Computed values

Within PBE0+SOC, Ba3HfSnPbO9 (P3m1, #156) (using the Ba3HfTiSnO9 cell parameters) is found to have a theoretical E_g^dir of 4.536 eV.

Be2Zn2TeSe3 (Pm, #6) (ε_biax = +1% in the (100) plane) was studied in HSE12, where its theoretical E_g^dir equals 2.623 eV, its E_strain equals 1.910 meV per atom and its ⟨σ_∥⟩ (tension positive) equals 1.421 GPa.

Mg5Sn3Se8 (R-3m) was studied in HSE06, where its theoretical E_g^dir equals 1.326 eV and its direction-averaged hole mass m_h (harmonic mean) equals 0.529 m₀.

Within optB88-vdW, RbBaAs (P4/nmm, #129) (using the RbBaSb cell parameters) is found to have a theoretical E_g^dir of 0.431 eV.

tetragonal scheelite lutetium niobate was studied in HSE06, where its theoretical E_g^dir equals 5.584 eV.

Pb4Mg3Se2Te5 (R3m, #160) was studied in revPBE0, where its theoretical E_g^dir equals 2.092 eV.

Within HSE06, SrGeF6 (strontium hexafluorogermanate) (Fm-3m, #225) is found to have a theoretical E_g^dir of 8.678 eV.

Within HSE06, Sr3BN3 (P4/mmm, #123) (using the Ca3BN3 cell parameters) is found to have a theoretical E_g^dir of 1.394 eV.

Cs3AuBr2 (I4/mmm, #139) (using the Cs3AuI2 cell parameters) was studied in HSE06, where its theoretical E_g^dir equals 3.397 eV.

Within HSE06, HP-Bi2O3 (P31c) (+1.6% biaxial strain in the (0001) plane, other dimensions held) is found to have a theoretical E_g^dir of 2.759 eV, an E_strain of 2.098 meV per atom and a ⟨σ_∥⟩ (tension positive) of 1.280 GPa. In the lab, unstrained Bi2O3 (β, tetragonal, P-421c) shows a band gap of 2.58 eV.

ZnN6 (P21/c) (+1.5% biaxial strain in the (100) plane, other dimensions held) was studied in r2SCAN+rVV10, where its theoretical E_g^dir equals 4.281 eV.

Within optB88-vdW, ScIn2AlN4 (Cmmm, #65) (-3% strain applied along the [001] axis) is found to have a theoretical E_g^dir of 1.215 eV.

RbLiZnS2 (C2/c, #15) (+4.5% equibiaxial strain in (100), other strain components zero) was studied in HSE06, where its theoretical E_g^dir equals 3.398 eV.

Within HSE06+D3(BJ), InGaS3 (Cmc21) is found to have a theoretical E_g^dir of 2.989 eV. Measurements on InGaS3 (P61) find a band gap of 2.73 eV (imaging spectroscopic ellipsometry).

Within GLLB-SC, GaAlN2 (I-42d) is found to have a theoretical E_g^dir of 4.632 eV.

Within r2SCAN, SrAg2S2 (I41/amd, #141) (+1% strain applied along the [110] axis) is found to have a theoretical E_g^dir of 2.459 eV.